First-principles data

Crystal  Symmetry  System  measured  Functional  Remark  Result
Li3Pt2Bi2  R3m  -  -  r²SCAN+rVV10  -  net magnetization 0.00 Bohr magnetons per atom
InGeO3  P-31m  -  -  r²SCAN  -  E_f -1.73 eV/atom
HfNF  Pbcm  -  -  HSE  -  E_f -2.70 eV/atom
Nd2Ti3O9  C2/c  -  -  r²SCAN  -  theoretical density 5.55 g/cm3
Sn12As2P7  P3m1  -  -  r²SCAN, from the optical spectrum  -  free-carrier plasma frequency ω_p 3.75 eV
antiperovskite Mn3RhN  Pm-3m  -  -  r²SCAN  -  Fermi velocity (RMS average) 3.48 10⁵ m/s
PbCdP2Se6  P-1  -  -  r²SCAN  -  V/N 27.7 Å3/atom
ThPo  P63/mmc  -  -  r²SCAN+rVV10  -  net magnetization 0.00 Bohr magnetons per atom
CuInGe2P4  I-42m  -  -  r²SCAN  -  theoretical density 4.50 g/cm3; decomposition energy (negative if stable) 39 meV per atom; cohesive energy (E_coh) 3.61 eV/atom
K5V3F20  P21/c  -  -  r²SCAN+rVV10  -  V/N 13.8 Å3/atom
cubic antiperovskite La3AlN  -  -  -  GGA-PBEsol  -  resistivity anisotropy ρ_max/ρ_min 1.00; electron-phonon resistivity at 300 K along the direction of highest conductivity 32.26 μΩ·cm; 300 K nanowire resistivity for a square cross section 8 nm on a side 46.7 μΩ·cm
BaMg2Ge2  I4/mmm  -  -  r²SCAN  -  redness minus yellowness (a* − b*) 2
Hg3ZrTe2Br6  P21/c  gap: HSE06, wavelength: 589, thickness: 500  -  r²SCAN+rVV10  -  theoretical E_P at the smallest direct gap 0.01 eV
PbPtO3  R-3  -  -  r²SCAN  -  theoretical VBM–CBM gap 1.94 eV
Y5S4  R-3m  -  -  r²SCAN  -  V/N 22.8 Å3/atom
KBaAlF6  P3m1  -  -  r²SCAN  -  net magnetization 0.00 Bohr magnetons per atom
GaHf2GeTe2  P-4m2  -  -  phonons alone in PBEsol, at 300 K  -  electron mean free path at 300 K 15.3 nm
Sr4SnTe5  Imm2  -  -  r²SCAN  -  electronic part of the relative permittivity at the r²SCAN level 7.71
LiYCu2Sb2  P-3m1  -  -  r²SCAN  -  phonon-limited resistivity at 300 K along the most conductive direction (r2SCAN) 39.99 μΩ·cm
In2GeS2  R-3m  -  -  r²SCAN+rVV10  -  V/N 25.7 Å3/atom
ε-FeO(OH)  Pmn21  -  bulk modulus = 142.8 GPa (powder, energy-dispersive XRD in a multi-anvil press)  a learned potential, Reuss's bound at 300 K, on a structure that the potential relaxed and DFT didn't  -  bulk modulus in the Reuss approximation at 300 K computed with a machine-learned force field 147.7 GPa
SrCa2Cl6  P-31m  -  -  r²SCAN+rVV10  -  theoretical density 2.43 g/cm3; decomposition energy (negative if stable) 32 meV per atom; cohesive energy (E_coh) 4.40 eV/atom
ordered Cs0.5Rb0.5NbO3  R3m  -  -  r²SCAN  -  theoretical density 5.72 g/cm3; decomposition energy (negative if stable) 112 meV per atom; cohesive energy (E_coh) 5.75 eV/atom
LaBiO2S  P3m1  -  -  HSE  -  theoretical lowest direct bandgap 3.90 eV
NaLi2PH2  Pmc21  -  -  G₀W₀@r²SCAN (without spin-orbit coupling, for such light atoms)  -  theoretical minimum direct band gap (G0W0+SOC) 3.89 eV; theoretical minimum direct gap minus fundamental gap from G0W0 with spin-orbit coupling 0.20 eV
RhPdPt2H  R3m  -  -  r²SCAN  the magnetic order is undecided  net magnetization 0.35 Bohr magnetons per atom
Ti2O3(OH)2·2H2O  C2/m  -  -  r²SCAN  -  net magnetization 0.00 Bohr magnetons per atom
PbGeS3  P21  -  -  r²SCAN+rVV10  without LO-TO splitting  maximum zone-center phonon frequency (no LO-TO splitting) 418 1/cm
Lu2OBrCl5  Cm  -  -  rev-vdW-DF2  -  net magnetization 0.00 Bohr magnetons per atom
potassium tricyanomethanide (KC4N3)  R-3c  -  -  r²SCAN  -  V/N 16.6 Å3/atom
Cs2NaGaAs2  Ibam  -  -  r²SCAN+rVV10  -  net magnetization 0.00 Bohr magnetons per atom
Ir3CuZn2Al2  P4/mmm  -  -  r²SCAN  -  V/N 13.2 Å3/atom